YbMgSn [P-62m]
functional: r²SCAN
bulk modulus: 49 GPa

NbRh8 [I4/mmm]
functional: r²SCAN
bulk modulus: 272 GPa

BiPd$_{6}$Mg [P4/mmm, no. 123]
functional: r²SCAN
bulk modulus: 145 GPa

Hf2CoSi2 [C2/m]
functional: r²SCAN
bulk modulus: 174 GPa

InPdNiTi [F-43m, no. 216]
functional: r²SCAN
bulk modulus: 159 GPa

TbNi4Si [Cmmm]
functional: r²SCAN
bulk modulus: 170 GPa

TiNbMo6 [P4/mmm]
functional: r²SCAN
bulk modulus: 240 GPa

Al$_{11}$NiTi$_{4}$ [P4mm, no. 99]
functional: r²SCAN
bulk modulus: 119 GPa

yttrium gallium garnet (Y$_{3}$Ga$_{5}$O$_{12}$)
functional: r²SCAN
bulk modulus: 176 GPa
measured: bulk modulus = 175 GPa (garnet, single crystal, from measured elastic constants, Brillouin scattering)

WLa$_{2}$BaO$_{7}$ [P2$_{1}$/c, no. 14]
functional: r²SCAN
bulk modulus: 104 GPa

Mg$_{23}$La$_{6}$C [Fm-3m, no. 225]
functional: r²SCAN
bulk modulus: 41 GPa

iridium ditelluride [Pa-3, no. 205]
functional: r²SCAN
bulk modulus: 121 GPa
measured: bulk modulus = 126 GPa (powder)

Al$_{2}$ZnCa$_{8}$ [C2/m, no. 12]
functional: r²SCAN
bulk modulus: 26 GPa

RuLa$_{2}$CaC$_{4}$ [C2/m, no. 12]
functional: r²SCAN
bulk modulus: 89 GPa

GaSrC [C2/m, no. 12]
functional: r²SCAN
bulk modulus: 48 GPa

VTi$_{2}$O$_{5}$ [Cmcm, no. 63]
functional: r2SCAN+U
bulk modulus: 191 GPa

NbK$_{2}$O$_{2}$F$_{3}$ [Pnma, no. 62]
functional: r²SCAN
bulk modulus: 37 GPa

Rh$_{2}$Y$_{3}$B$_{2}$N$_{3}$ [I4/mmm, no. 139]
functional: r²SCAN
bulk modulus: 194 GPa

LaRh6Si4 [P-6m2]
functional: r²SCAN
bulk modulus: 210 GPa

Cu$_{2}$MgP$_{2}$ [P-3m1, no. 164]
functional: r²SCAN
bulk modulus: 94 GPa

Rh$_{2}$Ni$_{9}$Co [P4/mmm, no. 123]
functional: r²SCAN
bulk modulus: 221 GPa

VTa$_{2}$S$_{6}$ [C2/m, no. 12]
functional: r2SCAN+rVV10
bulk modulus: 37 GPa

GaPt$_{6}$Y [P4/mmm, no. 123]
functional: r²SCAN
bulk modulus: 208 GPa

Mn12N5 [P-31m]
functional: r²SCAN
bulk modulus: 96 GPa

C$_{6}$H$_{7}$O$_{2}$P [Pna2$_{1}$, no. 33]
functional: r2SCAN+rVV10
bulk modulus: 12 GPa

Sc6As2Se3S [C2/m]
functional: r²SCAN
bulk modulus: 90 GPa

Al$_{5}$Ag$_{2}$ [R-3m, no. 166]
functional: r²SCAN
bulk modulus: 98 GPa

Cr$_{3}$CN [Cmcm, no. 63]
functional: r²SCAN
bulk modulus: 180 GPa

C$_{18}$H$_{33}$N$_{3}$O$_{5}$ [P1, no. 1]
functional: r2SCAN+rVV10
bulk modulus: 11 GPa

Zn$_{11}$RuLa [C2/m, no. 12]
functional: r²SCAN
bulk modulus: 96 GPa

potassium hexafluoropalladate(IV) [P-3m1, no. 164]
functional: r²SCAN
bulk modulus: 33 GPa

Ni5Te4 [I4/m]
functional: r²SCAN
bulk modulus: 72 GPa